Calculated properties

We ran rev-vdW-DF2 on coesite (SiO2) (biaxially strained by -1% in the (010) plane) and found that its computed E_gap is 5.86 eV. In the lab, unstrained SiO2 (phase not stated) shows a band gap of 9.0 eV (indirect).
We ran MACE-MPA-0+D3(BJ) (machine-learned potential) on Se2S (space group C2) and found that its heat of formation is 0.01 eV atom⁻¹.
When MgGa2SiO6 (space group R3) is calculated with r2SCAN, the computed direct gap Eg,dir is 4.678 eV.
When zinc-blende AlN (biaxially strained by -1.5% in the (001) plane) is calculated with PET-OMat-S (machine-learned potential), the V/N is 10.5 A^3/atom. In the lab, unstrained AlN (P63mc) shows a volume of 10.43 Å³/atom (diffraction).
When PbGe3O8 (space group P2/m) (in the SnGe3O8 lattice) is calculated with r2SCAN, the average nearest-neighbour interatomic distance is 1.880 Å and the Pb-site bond length averaged over the 6 nearest neighbours is 2.095 Å.
We ran SevenNet-l3i5 (machine-learned potential) on Rb2PdF5 (space group P4/mmm) (+2.4% biaxial strain in the (100) plane) and found that its strain energy per atom is 3.806 meV per atom and its average in-plane stress (σxx + σyy)/2 (tensile > 0) is 1.160 GPa.
We ran optB86b-vdW on Rh2Co4AlGa5 (space group I4/mmm) and found that its density of states within about 0.4 eV of the Fermi energy is 0.477 states/eV per atom, its spin polarisation of the electronic states near the Fermi level is 10.21 % and its maximum local spin moment is 0.249 μ_B.
When Cu2CdSiTe3Se (space group Cm) is calculated with HSE06 (remark: doubtful: it includes the strain energy of another functional's geometry), the heat of formation is -0.35 eV atom⁻¹.
We ran HSE06 on SnZnSe2 (space group R3m) and found that its computed E_gap is 1.00 eV.
When MnS2 (space group Pa-3) is calculated with r2SCAN, the maximum local spin moment is 1.136 μ_B. Experiment gives MnS2 (pyrite, Pa-3) an ordered moment of 5 μB (for Mn).
When MgMoSe4 (space group C2/c) (biaxially strained by -3% in the (010) plane) is calculated with rVV10, the density of states within about 0.4 eV of the Fermi energy is 0.428 states/eV per atom, the strain energy per atom is 10.95 meV per atom and the average in-plane stress (σxx + σyy)/2 (tensile > 0) is -2.303 GPa.
When Nb2AgCl12 (space group P-1) is calculated with HSE06+D3(BJ) (remark: doubtful: the average over energy may be far from the value at the Fermi level itself, and can even change the other way), the density of states within about 0.4 eV of the Fermi energy is 0.184 states/eV per atom.
We ran TPSS on Nb2Mo3Si (space group Cmmm) and found that its density of states within about 0.4 eV of the Fermi energy is 0.756 states/eV per atom.
We ran PET-OMAD-S (machine-learned potential) on Sr2PtZn (space group R3m) and found that its bulk modulus K is 32 GPa.
We ran SOGGA on Au2Cu3In (space group P-6m2) (on the lattice of Au2Ag3In) (remark: doubtful: a control may not isolate what it is meant to, or may not be quite as described) and found that its density of states within about 0.2 eV of the Fermi energy is 0.317 states/eV per atom.
We ran r2SCAN+SOC on Zr4PdPtSi4 (space group C2/m) and found that its heat of formation is -1.04 eV atom⁻¹.
We ran MACE-MPA-0 (machine-learned potential) on MnNi5 (space group Cmmm) (+1.12% shear, axes [100] and [010]) (remark: without LO-TO splitting) and found that its highest-frequency Γ mode without LO–TO splitting is 250 cm⁻¹.
When Hf2TiNbN4 (space group P2/m) is calculated with HSE06, the computed E_gap is 0.00 eV.
We ran mBEEF on Mn2C (space group I4/mcm) and found that its V/N is 8.9 A^3/atom.
We ran r2SCAN on Zr2GaN (space group P63/mmc) (in the Ti2GaN lattice) and found that its phonon contribution to the basal-plane electrical resistivity at 300 K is 20.27 uOhm cm, its ρph(300 K) along c is 20.11 uOhm cm, its electron-phonon interaction constant lambda is 0.343 and its electronic mean free path ℓ at 300 K is 8.889 nm.
When ScZn2Al (space group P4/mmm) is calculated with OFR2, the density of states within about 0.2 eV of the Fermi energy is 0.582 states/eV per atom and the Fermi-surface average of vF is 5.693 10⁵ m/s.
When CdI2-type HfS2 (under 8 GPa) is calculated with HSE06+D3, the computed direct gap Eg,dir is 2.279 eV.
When ZrSnS2Te2 (space group P3m1) is calculated with HISS, the density of states within about 0.2 eV of the Fermi energy is 0.153 states/eV per atom.
When Mg3PtAl3Ge2 (space group P-62m) is calculated with r2SCAN-L, the V/N is 17.4 A^3/atom.
We ran rev-vdW-DF2 on AgAlSeS (space group Cc) and found that its computed E_gap is 1.45 eV.
We ran r2SCAN on AgCuGa2 (space group Pmm2) and found that its V/N is 15.3 A^3/atom.
When Mg2TaAlB8 (space group P6/mmm) is calculated with SevenNet-l3i5 (machine-learned potential), the V/N is 9.2 A^3/atom.
We ran SCAN+rVV10 on ZrTaMoSi6 (space group P2) (remark: doubtful: it includes the strain energy of another functional's geometry) and found that its heat of formation is -0.44 eV atom⁻¹.
When Ga (space group Cmcm) (under 9 GPa) is calculated with HSE06, the density of states within about 0.2 eV of the Fermi energy is 0.273 states/eV per atom and the Fermi-surface average of vF is 15.63 10⁵ m/s.
We ran HSE06 on RuTe5 (space group Cmmm) (under 1.5 GPa) and found that its computed E_gap is 0.00 eV.
When Pt3Au2 (space group P-3m1) is calculated with LDA, the density of states within about 0.2 eV of the Fermi energy is 0.992 states/eV per atom.
When LaAlSeS (space group Pm) is calculated with MACE-MPA-0 (machine-learned potential) (remark: without LO-TO splitting), the highest-frequency Γ mode without LO–TO splitting is 273 cm⁻¹.